DFT results

According to GFN1-xTB (tight binding), WC-type VN (P-6m2) (+3% uniaxial strain along [1-100]) (remark: without LO-TO splitting) has a highest phonon wavenumber at q = 0 (without LO–TO splitting) of 393 cm⁻¹.
According to LDA, AsInNSb (P3m1) (remark: without LO-TO splitting) has a highest phonon wavenumber at q = 0 (without LO–TO splitting) of 463 cm⁻¹.
According to GGA-PBEsol, a 2D sheet of C (remark: without LO-TO splitting) has a highest phonon wavenumber at q = 0 (without LO–TO splitting) of 1585 cm⁻¹.
At the LDA level, ordered Ge$_{0.5}$Si$_{0.5}$SSe (C2) (-0.5% strain applied along the [001] axis) (remark: without LO-TO splitting) shows a highest phonon wavenumber at q = 0 (without LO–TO splitting) of 515 cm⁻¹.
According to PET-MAD-S 1.6+D3(BJ) (machine-learned potential), ordered In$_{0.5}$Ga$_{0.5}$S$_{0.5}$Se$_{0.5}$ (P$\bar{3}$m1) (remark: without LO-TO splitting) has a highest phonon wavenumber at q = 0 (without LO–TO splitting) of 317 cm⁻¹.
At the GFN1-xTB (tight binding) level, ordered GaP$_{0.25}$As$_{0.75}$ (P$\bar{4}$3m) (cell parameters taken from In$_4$PAs$_3$) (remark: without LO-TO splitting) shows a highest phonon wavenumber at q = 0 (without LO–TO splitting) of 221 cm⁻¹.
According to MACE-MPA-0 (machine-learned potential), O$_7$SiTiY$_2$ (Cm) (remark: without LO-TO splitting) has a highest phonon wavenumber at q = 0 (without LO–TO splitting) of 888 cm⁻¹.
According to PET-OMAD-S (machine-learned potential), CSTa$_2$ (R$\bar{3}$m) (biaxial ε$_∥$ = -1.2%, (10$\bar{1}$0) plane) (remark: without LO-TO splitting) has a highest phonon wavenumber at q = 0 (without LO–TO splitting) of 704 cm⁻¹.
At the r²SCAN level, ordered AlP$_{0.25}$As$_{0.5}$Sb$_{0.25}$ (R3m) (+1% strain applied along the [0001] axis) (remark: without LO-TO splitting) shows a highest phonon wavenumber at q = 0 (without LO–TO splitting) of 426 cm⁻¹.
At the PET-OMat-S+D3(BJ) (machine-learned potential) level, ordered InSe$_{0.5}$S$_{0.5}$ (P6$_3$mc) (at 4 GPa) (remark: without LO-TO splitting) shows a highest phonon wavenumber at q = 0 (without LO–TO splitting) of 298 cm⁻¹.
At the rVV10 level, trigonal GeSb$_4$Te$_7$ (remark: without LO-TO splitting) shows a highest phonon wavenumber at q = 0 (without LO–TO splitting) of 158 cm⁻¹.
At the SevenNet-0 (machine-learned potential) level, ordered In$_{0.5}$Ga$_{0.5}$Se$_{0.5}$Te$_{0.5}$ (Fmmm) (remark: without LO-TO splitting) shows a highest phonon wavenumber at q = 0 (without LO–TO splitting) of 238 cm⁻¹.
According to rev-vdW-DF2, 2H-WS2 (P63/mmc) (remark: without LO-TO splitting) has a highest phonon wavenumber at q = 0 (without LO–TO splitting) of 431 cm⁻¹. Experimentally, it has a highest zone-centre phonon of 438 cm⁻¹ (at 300 K, by infrared reflectance, on a pressed pellet).
According to GGA-PBE, the silver copper mercury iodide AgCuHgI$_4$ (P222) (biaxial ε$_∥$ = +0.8%, (100) plane) (remark: without LO-TO splitting) has a highest phonon wavenumber at q = 0 (without LO–TO splitting) of 128 cm⁻¹.
According to GGA-PBEsol, SnGe2N4 (R3m) (remark: without LO-TO splitting) has a highest phonon wavenumber at q = 0 (without LO–TO splitting) of 840 cm⁻¹.
At the PET-OMAD-S (machine-learned potential) level, the yttrium scandium aluminum nitride YSc$_2$AlN$_4$ (I4/mmm) (remark: without LO-TO splitting) shows a highest phonon wavenumber at q = 0 (without LO–TO splitting) of 541 cm⁻¹.